Task: estimate the PET-OMAD-S (machine-learned potential) result for PtZnAl4 [I422] (-1.6% uniaxial strain along [001]).
Answer: cell volume per atom 16 Å^3/atom

Task: estimate the DFT-PBE result for elemental thallium [Im-3m].
Answer: cell volume per atom 31 Å^3/atom
In experiments on it, the volume is 29.25 Å³/atom (diffraction).

Task: estimate the DFT-PBEsol result for TiVO4 [P2_1/c] (-0.5% biaxial strain in the (001) plane).
Answer: cell volume per atom 10 Å^3/atom

Task: estimate the EAM (force field) result for FeCo2Ni2 [I4/mmm].
Answer: cell volume per atom 11 Å^3/atom

Q: What does PET-MAD-S 1.6 (machine-learned potential) give for vacancy-ordered double perovskite rubidium hexachlorotellurate(IV) [Fm-3m] (-2.4% biaxial strain in the (001) plane)?
A: The cell volume per atom is 30 Å^3/atom.
Experimentally, unstrained Rb2TeCl6 (Fm-3m) has a volume of 29.66 Å³/atom (diffraction).

Q: What does DFT-PBE give for CoAuAgPb [R-3m] (at 5 GPa)?
A: The cell volume per atom is 18 Å^3/atom.

Task: estimate the PET-OMat-S (machine-learned potential) result for CrNbC2 [P-6m2].
Answer: cell volume per atom 10 Å^3/atom

Task: estimate the MACE-MPA-0 (machine-learned potential) result for TiCrCSi [R3m].
Answer: cell volume per atom 12 Å^3/atom

Q: What does DFT-PBEsol give for TiNbGe4 [F222] (-1.5% biaxial strain in the (001) plane)?
A: The cell volume per atom is 16 Å^3/atom.

Task: estimate the DFT-PBE result for Zr3Pt [P63/mmc].
Answer: cell volume per atom 21 Å^3/atom

Q: What does GFN1-xTB (tight binding) give for ordered Si0.125Ge0.875 [Pmm2] (-0.5% biaxial strain in the (001) plane)?
A: The cell volume per atom is 24 Å^3/atom.

Q: What does PET-MAD-S 1.6 (machine-learned potential) give for CoIr2Si6 [P-3m1]?
A: The cell volume per atom is 14 Å^3/atom.